Simulation summary

At the DFT-r2SCAN level, trigonal SrZnS2O8 (P-3m1) shows a theoretical bandgap energy of 5.71 eV.
At the DD-r²SCANH level, tetragonal CaBiO2I (I4mm) shows a theoretical bandgap energy of 3.47 eV.
According to DFT-HSE06, NbIr3 (Pm-3m) (+2% uniaxial strain along [111]) has a theoretical bandgap energy of 0.00 eV.
At the DFT-PBEsol level, tetragonal SrAuSn (P4/nmm) shows a theoretical bandgap energy of 0.00 eV.
At the r²SCAN+SOC level, Ti3N4 (Pnma) shows a theoretical bandgap energy of 0.34 eV. Measurements on Ti3N4 (phase not stated) find an optical gap of 0.93 eV.
At the DFT-HSE06 level, monoclinic HgZn5S4Te2 (Cm) shows a theoretical bandgap energy of 1.46 eV.
At the DFT-HSE06 level, orthorhombic GeSi5 (Imm2) shows a theoretical bandgap energy of 1.09 eV.
According to DFT-HSE06, TiTaGe (I4/mmm) has a theoretical bandgap energy of 0.00 eV.
At the DFT-HSE06 level, Mg3CdTe4 (P-43m) (-1.5% uniaxial strain along [111], other dimensions held) shows a theoretical bandgap energy of 2.69 eV. When Mg3CdTe4 (alloy, F-43m) is measured, the band gap is 2.8 eV (film).
At the DFT-r2SCAN level, hexagonal Rb2AgCuTe2 (P-6m2) shows a theoretical bandgap energy of 0.77 eV.
At the DFT-HSE06 level, monoclinic KHClI (Pm) shows a theoretical bandgap energy of 5.08 eV.
According to PBEsol+SOC, tetragonal CoPt2Sn (P4/mmm) (remark: not the ground state) has a theoretical bandgap energy of 0.00 eV.
At the PBE0 level, tetragonal ordered Mg0.25Hg0.75S (P-4m2) shows a theoretical bandgap energy of 1.83 eV.
According to DFT-r2SCAN, trigonal In5AlAs6 (P3m1) (-2.25% [1-100] uniaxial strain, lateral dimensions fixed) has a theoretical bandgap energy of 0.40 eV.
According to rSCAN, cubic ZrPtNi4 (F-43m) (at p = 7.5 GPa) has a theoretical bandgap energy of 0.00 eV.
At the PBEsol+DMFT level, tetragonal BaCuO2 (P4/mmm) shows a theoretical bandgap energy of 0.00 eV.
According to DFT-PBEsol, orthorhombic ordered In0.2Al0.8Sb (Imm2) ((001) in-plane biaxial strain of +3%) has a theoretical bandgap energy of 0.72 eV.
According to DFT-HSE06, tetragonal In2AlP2As (I-4m2) (at p = 2 GPa) has a theoretical bandgap energy of 1.90 eV.
According to DFT (LDA), TaNiGa (F-43m) (+1% biaxial strain in the (001) plane) has a theoretical bandgap energy of 0.19 eV.
According to TASK, Mg6ZrS8 (Fm-3m) has a theoretical bandgap energy of 2.95 eV.
At the r²SCAN50 level, monoclinic BaSr2NiO4 (C2/c) shows a theoretical bandgap energy of 6.87 eV.
According to DFT-PBEsol, rhombohedral KZn4P3 (R-3m) has a theoretical bandgap energy of 0.30 eV.
According to r²SCAN+rVV10, tetragonal Sr2Fe2OS2Cl2 (I4/mmm) has a theoretical bandgap energy of 0.00 eV.
At the DFT-HSE06 level, AgSn (P4/nmm) shows a theoretical bandgap energy of 0.00 eV.